Calculated properties

We ran GLLB-SC on a (100)-oriented surface of stishovite (silica) (film thickness 8.5 Å) and found that its calculated E$_{gap}$ is 8.17 eV. As measured, bulk SiO2 (P42/mnm) has an optical gap of 8.75 eV (single crystal, 290 K, optical absorption threshold).

We ran DFT (PBE) on the (100) surface of Co2Si in Pnma (7.3 Å film) and found that its calculated E$_{gap}$ is 0.00 eV. Experimentally, bulk Co2Si (Pnma) has a band gap of 0 eV (metallic, no gap).

We ran GLLB-SC on a sheet of AgP$_2$BiSe$_6$ in R$\bar{3}$, rhombohedral (layer count 1) and found that its calculated E$_{gap}$ is 2.76 eV. As measured, AgP2BiSe6 (R-3) has a band gap of 1.6 eV (an indirect gap, at 20 K, by optical transmission, on a thin flake).

We ran HSE06@PBE on RbBSe$_3$ in P2$_1$/c, monoclinic and found that its calculated E$_{gap}$ is 2.52 eV.

When orthorhombic dimolybdenum carbide is calculated with optB88-vdW, the calculated E$_{gap}$ is 0.00 eV. In experiments on it, the band gap is 0 eV (alpha-Mo2C, orthorhombic, a metal, no gap).

When the fcc rhodium metal(111) surface (film thickness 8.7 Å) is calculated with PBEsol+SOC, the calculated E$_{gap}$ is 0.00 eV. Experimentally, bulk Rh (Fm-3m) has a band gap of 0 eV (a metal, no gap).

When the Sr$_2$ZrTiO$_6$(100) surface in I4/m, tetragonal (film thickness 11.4 Å) is calculated with vdW-DF-C09, the calculated E$_{gap}$ is 2.94 eV.

We ran HSE06@PBE on AlNbO$_4$ (aluminum niobate) in Cmc2$_1$, orthorhombic and found that its calculated E$_{gap}$ is 5.02 eV.

We ran HSE03 on GaAlNSb in P222$_1$, orthorhombic and found that its calculated E$_{gap}$ is 0.00 eV.

When KBiHf2O6 in Amm2 is calculated with HSE06@PBE, the calculated E$_{gap}$ is 5.21 eV.

We ran DFT (r2SCAN) on the L10 NiCu(110) surface (film thickness 10.6 Å) and found that its calculated E$_{gap}$ is 0.00 eV.

We ran DFT (r2SCAN) on ScAlO$_3$ (scandium aluminate) in R$\bar{3}$c, rhombohedral and found that its calculated E$_{gap}$ is 4.53 eV.

When the half-Heusler YNiBi(110) surface (film thickness 6.8 Å) is calculated with hybrid DFT (HSE06) (remark: doubtful: the step to a band edge, which was taken from another method's bands, may not hold here), the calculated E$_{gap}$ is 0.00 eV.

When the D019 Fe$_3$Ga(0001) surface (film thickness 4.1 Å) is calculated with DFT (PBEsol), the calculated E$_{gap}$ is 0.00 eV.

We ran rev-vdW-DF2 on TiTaGe$_2$Si$_2$ in C2, monoclinic and found that its calculated E$_{gap}$ is 0.00 eV.

We ran HSE06@PBE on a sheet of ordered Sb$_2$Se$_{1.5}$Te$_{1.5}$ in Cm, monoclinic (2 layers thick) and found that its calculated E$_{gap}$ is 0.57 eV. In experiments on bulk Sb2Se1.5Te1.5 (alloy), the optical gap is 0.09 eV (optical properties).